{"formula": "Hf2N2Se", "sg": "P-3m1, no. 164", "xc": "TPSS", "volume [Å³ per atom]": 15.0}
{"formula": "BaCl2", "sg": "P-62m", "xc": "PET-OMAD-S+D3(BJ) (machine-learned potential)", "volume [Å³ per atom]": 27.2, "experimental value": "BaCl2 (Fm-3m): volume = 32.95 Å³/atom (diffraction)"}